First-principles data

With PBE+D3(BJ), we obtain for W2Re2S4TeSe3 (space group Pm) (at 0.5 GPa) a longest Re bond length in the first coordination shell of 2.949 Å and a change in cell volume of -0.952 %.
With DFT-LDA, we obtain for a 2D sheet of ScGeBiS4 a calculated direct band gap of 1.314 eV.
Calculations on orthorhombic Cs2Pb2H3Br3 (space group Pmm2, #25) with DFT (PBEsol) (remark: doubtful) yield a hole effective mass (harmonic mean over directions) of 0.258 m0.
Calculations on monoclinic GaAlS3 (space group C2/m, #12) with rev-vdW-DF2 (remark: doubtful: it includes the strain energy of another functional's geometry) yield a formation energy from the elements of -0.98 eV/atom.
With r2SCAN meta-GGA, we obtain for orthorhombic In2GaN3 (space group Imm2, #44) a calculated Eg of 0.35 eV.
With DFT (PBE), we obtain for trigonal diniobium carbide (space group P-3m1, #164) (under biaxial strain of +2.4% in the (0001) plane) a calculated Eg of 0.00 eV. In experiments on unstrained NbC0.5 (alloy, orthorhombic), the band gap is 0 eV (a metal, no gap).
Calculations on tetragonal In4NPAs2 (space group P-42m, #111) with r2SCAN meta-GGA (remark: doubtful) yield an electronic DOS in a window of about ±0.2 eV centered on the Fermi energy of 0.038 states/eV per atom.
Calculations on hexagonal BaScIr6Si4 (space group P6/mmm, #191) with DFT (PBE) (remark: doubtful) yield an electronic DOS in a window of about ±0.4 eV centered on the Fermi energy of 0.335 states/eV per atom.
Calculations on tetragonal ordered SrZr0.5Ti0.5O3 (space group I4/m, #87) with r2SCAN meta-GGA yield a volume of 12.9 A^3/atom.
Calculations on tetragonal BiOCl (space group P4/nmm) (+1% uniaxial strain along [001]) with PBE+D3(BJ) yield a calculated Eg of 2.65 eV. In the lab, unstrained BiOCl (P4/nmm) shows a band gap of 3.19 eV.
With DFT (PBEsol), we obtain for trigonal ordered Cd0.25Hg0.75S (space group P3m1, #156) a volume of 25.4 A^3/atom.
With GLLB-SC, we obtain for rhombohedral ordered ScIn0.5Ga0.5Se3 (space group R3, #146) (under biaxial strain of +2% in the (0001) plane) a hole effective mass (harmonic mean over directions) of 0.373 m0.
Calculations on MgZnO2 (space group P3m1) (P3m1 order with 33% unlike pairs) with MACE-MPA-0+D3(BJ) (machine-learned potential) yield a volume of 12.0 A^3/atom.
With HSE06@PBE, we obtain for rhombohedral ordered LiTa0.5Nb0.5O3 (space group R3, #146) (under biaxial strain of +1.5% in the (0001) plane) a calculated Eg of 5.40 eV.
With DFT (PBE), we obtain for tetragonal GeZrO4 (space group P-4m2, #115) (remark: doubtful) a hole effective mass (harmonic mean over directions) of 1.629 m0.
Calculations on monoclinic Sn3CdO4 (space group C2/m, #12) with DFT-LDA yield a hole effective mass (harmonic mean over directions) of 1.236 m0.
With DFT (PBE), we obtain for a 2D sheet of molybdenum ditelluride (biaxial strain ε∥ = +1.5%) a mean NN distance of 2.746 Å, a thickness between the outermost atoms of 3.578 Å, a shortest Mo nearest-neighbour distance of 2.746 Å and a longest Mo bond length in the first coordination shell of 2.746 Å.
With optB88-vdW, we obtain for cubic MoRu2Al (space group Fm-3m, #225) a bulk modulus K of 244 GPa.
With DFT (PBE), we obtain for hexagonal Sr2YCo13B2 (space group P6/mmm, #191) a volume of 13.4 A^3/atom.
Calculations on orthorhombic EuAg2Sn3Sb (space group Pnma, #62) with PBE+U yield a formation energy from the elements of -0.22 eV/atom.
Calculations on hexagonal sodium bismuthide (space group P63/mmc, #194) with HSEsol yield a calculated direct band gap of 0.218 eV. Experimentally, Na3Bi (6-layer polytype, P63/mmc) has a band gap of 0.07 eV (film, 4 layers, 4.5 K, scanning tunnelling spectroscopy).
With AM05, we obtain for NaFeO2 (space group C2/m) (+1% biaxial strain in the (001) plane) a largest on-site spin moment of 3.620 μ_B, a strain energy Es of 1.962 meV atom⁻¹ and an average in-plane stress (tensile positive) of 2.892 GPa. Experimentally, unstrained NaFeO2 (β, Pna21) has an ordered moment of 4.2 μB (for Fe, 290 K).
Calculations on cubic TiMo3 (space group Pm-3n, #223) with MACE-MPA-0 (machine-learned potential) yield a softest optical mode frequency at q = 0 (negative if unstable) of 71.05 cm^-1.
With DFT (PBEsol), we obtain for trigonal Pb2SnNb3O9 (space group P-3m1, #164) (uniaxially strained by +2% along [11-20]) an electronic DOS in a window of about ±0.4 eV centered on the Fermi energy of 0.349 states/eV per atom, a strain energy Es of 1.060 meV atom⁻¹ and a uniaxial stress (tension positive) of 1.551 GPa.
With PBE0, we obtain for trigonal HfSnSSe3 (space group P3m1, #156) (under biaxial strain of +2% in the (0001) plane) a calculated direct band gap of 2.566 eV.
Calculations on orthorhombic Pb3ZrTi2O9 (space group Pmm2, #25) (under biaxial strain of +2% in the (100) plane) with r2SCAN meta-GGA yield a unit-cell edge length a of 3.920 Å, a cell parameter along the b axis of 12.07 Å, a ρ of 7.588 g/cm^3, a mean NN distance of 2.026 Å, a shortest Pb nearest-neighbour distance of 2.490 Å and a longest Pb bond length in the first coordination shell of 2.925 Å.
Calculations on hexagonal RhCo (space group P-6m2, #187) with rev-vdW-DF2 yield a formation energy from the elements of 0.07 eV/atom.
Calculations on a 2D sheet of HfSTe (biaxial strain ε∥ = +1%) with WC yield an electronic DOS in a window of about ±0.2 eV centered on the Fermi energy of 0.147 states/eV per atom.
With r2SCAN meta-GGA, we obtain for niccolite (nickel arsenide) (under biaxial strain of -2.4% in the (0001) plane) an electronic DOS in a window of about ±0.2 eV centered on the Fermi energy of 0.469 states/eV per atom, a strain energy Es of 13.35 meV atom⁻¹ and an average in-plane stress (tensile positive) of -6.378 GPa.
With EAM (force field), we obtain for B11 ZrAg (space group P4/nmm, #129) (under biaxial strain of -1% in the (100) plane) (remark: without LO-TO splitting) a highest-frequency Γ mode without LO–TO splitting of 192 cm^-1.
Calculations on monoclinic SiCl3 (space group C2/m, #12) ([010]–[100] shear strain: +2.25%) with DFT-LDA yield a softest optical mode frequency at q = 0 (negative if unstable) of 33.14 cm^-1.
With WC, we obtain for cubic CuAu3 (space group Pm-3m, #221) a formation energy from the elements of -0.01 eV/atom. In experiments on CuAu3 (phase not stated), the formation enthalpy is -16.1 kJ/mol (298 K).